DFT results

Task: estimate the r2SCAN, averaged at 300 K, over all directions result for CdMg5S6 in C2/m.
Answer: avg. mh* 0.68 m0

Task: estimate the DFT (r2SCAN) result for Sn4Rh4Ca3 in I-43m.
Answer: density ρ 6.57 g/cm3, energy above the convex hull of competing phases 19 meV atom⁻¹, E_coh 4.42 eV atom⁻¹ and DOS(EF) 0.41 per eV per atom

Q: What does r2SCAN+D4 give for a (11-23) slab of As4S3 in R-3m (remark: perhaps lowered by a distortion)?
A: The surface energy σ is 0.42 J/m^2.

When CsI3 (Pnma) is measured, the volume is 47.45 Å³/atom (diffraction).
Task: estimate the r2SCAN+rVV10 result for CsI3 in Pnma.
Answer: cell volume per atom 46.4 Å3/atom

Task: estimate the r2SCAN+rVV10 result for MoZnTeO6 in P21212.
Answer: shear modulus of elasticity 34 GPa and Young's modulus E 88 GPa

Task: estimate the hybrid DFT (HSE06) result for MgCs2Te2 in Ibam.
Answer: calculated smallest valence-to-conduction band separation at the same k-point 3.38 eV and calculated band-gap energy (incl. SOC) 3.08 eV

Q: What does DFT (r2SCAN) give for Ni4SiP in Pnma?
A: The net magnetization is 0.00 Bohr magnetons per atom.

Q: What does DFT (PBEsol) give for Nb3ZrC4 in R-3m?
A: The formation energy per atom is -0.70 eV atom⁻¹.

Task: estimate the hybrid DFT (HSE06) result for Cs2Te2 in Pbam.
Answer: calculated E_gap 1.83 eV

Q: What does G0W0@r2SCAN (with r2SCAN's spin-orbit coupling added) give for AuCdCsS2 in Cmme?
A: The calculated lowest direct energy gap at the G0W0 level including spin–orbit interaction is 3.67 eV and the lowest direct bandgap relative to the fundamental bandgap (one-shot GW with spin-orbit interaction) is 0.14 eV.

Task: estimate the r2SCAN+rVV10 result for In4CdP4Se in R3m.
Answer: B0 67 GPa

Q: What does r2SCAN+rVV10 give for Cd3Te2S in Fdd2?
A: The calculated smallest valence-to-conduction band separation at the same k-point is 1.08 eV.

Q: What does DFT (r2SCAN) give for the (103) surface of WReB in Fmmm?
A: The E_vac − EF is 4.98 eV.

Task: estimate the DFT (r2SCAN) result for Ir2Ta2Ca in I4/mmm.
Answer: cell volume per atom 20.5 Å3/atom

Task: estimate the DFT (r2SCAN) result for a neutral O-site vacancy in PtSm2O4 in Cmce (remark: 4f moments left out).
Answer: M_tot(with vacancy) − M_tot(pristine) 0.00 μ_B

Q: What does DFT (r2SCAN) give for Bi2In2Sc5 in Cmce?
A: The mean formation energy of a set of vacancies is 1.78 eV.

Q: What does the study of adsorption in HSE06+D4 (starting from r2SCAN's structures) give for a (11-3) slab of Al3Pt2Sr in C2/m?
A: The HSE06+D4 adsorption energy of chlorine is -2.16 eV, the OH adsorption energy (HSE06+D4) is -1.97 eV and the ΔΔE_ads(Cl − OH) with the D4-corrected HSE06 hybrid functional is -0.19 eV.

Q: What does r2SCANh give for Ga8Cd16Ag7TlS32 in Cm?
A: The net magnetization is 0.00 Bohr magnetons per atom.

Q: What does DFT (r2SCAN) give for a (1-10) slab of Ni7CoSi8 in P-1 (ISPIN = 1)?
A: The surface energy σ is 1.95 J/m^2.

Task: estimate the DFT (r2SCAN) result for Sn7Be16MoGe8As32 in P-4.
Answer: formation energy per atom -0.21 eV atom⁻¹

Q: What does r2SCAN+U+rVV10 give for a (001) slab of alpha-MnMoO4-type VCrO4 in C2/m?
A: The surface energy σ is 1.06 J/m^2.

Q: What does hybrid DFT (HSE06) give for Zn2SiO5 in Imm2?
A: The calculated E_gap is 4.46 eV.

Task: estimate the r2SCAN+rVV10 result for In2BaTe2Se2 in F222.
Answer: cell volume per atom 34.5 Å3/atom

Task: estimate the r2SCAN+U result for V3Si2O8 in Pc.
Answer: B0 186 GPa

In the lab, Al2CaO4 (P21/c) shows a volume of 12.76 Å³/atom (diffraction).
Task: estimate the DFT (r2SCAN) result for Al2CaO4 in P21/m.
Answer: cell volume per atom 10.3 Å3/atom

Q: What does DFT (r2SCAN) give for Ca3Au4In7 in C2/m?
A: The shear modulus of elasticity is 25 GPa and the Young's modulus E is 66 GPa.

Task: estimate the the study of doping limits (r2SCAN, against HSE06's band edges) result for CaThV2O8 in I-4m2.
Answer: n-type Fermi-level pinning position below the conduction band edge 0.23 eV and Fermi-level limit for hole doping, measured upward from the top of the valence band 2.22 eV

Q: What does hybrid DFT (HSE06) give for vacancy-ordered double perovskite PdRb2Br6?
A: The calculated smallest valence-to-conduction band separation at the same k-point is 1.33 eV.

Q: What does r2SCAN+U give for MnSeO3 in P21/c?
A: The surface V_O formation energy is 2.62 eV.

Q: What does r2SCAN+rVV10 give for PdK2Te2 in Immm?
A: The shear modulus of elasticity is 11 GPa and the Young's modulus E is 30 GPa.

Task: estimate the r2SCAN+rVV10 result for a (10-1) slab of Na6ZnZr3Si2O24P4 in P1 (remark: may be polar).
Answer: surface energy σ 1.11 J/m^2

Q: What does DFT (r2SCAN) give for a neutral Ga-site vacancy in GaSm2Te in R-3m (Ga-rich conditions)?
A: The defect formation enthalpy ΔHf is 1.62 eV.